DFT results

formula	space group	case	method	remark	atomic volume [Å³ per atom]	observed
Cd3SeTe2	#186	-	r2SCAN+D4	-	32.8	-
GeO2	Pna21	-	PET-OMAD-S (machine-learned potential)	-	15.6	GeO2 (P42/mnm): volume = 9.26 Å³/atom (diffraction)
GaAl2BSb4	#160	-	PET-OMat-S (machine-learned potential)	-	27.2	-
TiNH	F-43m	-	r2SCAN meta-GGA	-	8.4	-
ordered Ga0.6Al0.4P	#160	-	r2SCAN meta-GGA	-	20.4	-
Y2ZrP3	I4/mmm	-	MACE-MPA-0 (machine-learned potential)	-	21.2	-
MgLaMn2Al	#22	-	r2SCAN meta-GGA	doubtful: it relaxed to a cell whose proportions differ from the given one's by over 8%	22.4	-
MgWO4 (magnesium tungstate)	#88	-	DFT (PBEsol)	-	10.8	MgWO4 (P2/c): volume = 11.00 Å³/atom (diffraction)
stannite-type MgCu2SnS4	-	-	r2SCAN meta-GGA	-	20.6	-
LaCr2Si2C	#123	-	DFT-LDA	-	13.9	-
Zn2Cd4SeTe5	#156	(0001) biaxial strain, ε = +3%	HSE06 hybrid DFT	-	33.4	-
TlSbTeO6	#149	-	r2SCAN meta-GGA	-	16.7	-
ordered WSi0.75Ge1.25	#44	-	optB88-vdW	-	14.9	-
Ca2LaNbO6	#12	-	AM05	-	14.2	-
MoVN	#156	-	WC	-	11.3	-
HfSnS2Se2	#164	(0001) biaxial strain, ε = -1.5%	DFT-LDA	-	21.9	-
ordered AlTe0.75S0.25	#8	-	rVV10	-	29.8	-
GaTaO4 (gallium tantalate)	#65	+2% axial strain in the [100] direction	PET-MAD-S 1.6 (machine-learned potential)	-	11.0	-
CdAlSbS	#160	-	MS-PBEl	-	27.9	-
SrCaNH	#160	-	HSE06 hybrid DFT	-	17.9	-
CdInPS	R3m	+2.4% uniaxial strain along [0001]	PET-OMAD-S (machine-learned potential)	-	25.4	-
Li3PO4 (lithium phosphate)	#215	-	PET-OMAD-S (machine-learned potential)	-	15.3	Li3PO4 (Pnma): volume = 9.83 Å³/atom (diffraction)
Ni5SiP	#123	-	r2SCAN meta-GGA	-	10.9	-
CdInAlTe4	#82	-	HISS+SOC	-	34.4	-